Simulation summary

Mg2BeSe3 [Cc] by HSE06 → average first-shell bond length around the Se site 2.266 Å
rhombohedral CaMnSi2O6 [R-3], ε_[11-20] = -3%, uniaxial by SevenNet-l3i5 (machine-learned potential) → volume 13.1 Å^3/atom; vs experiment: unstrained CaMnSi2O6 (C2/c): volume = 11.65 Å³/atom (diffraction)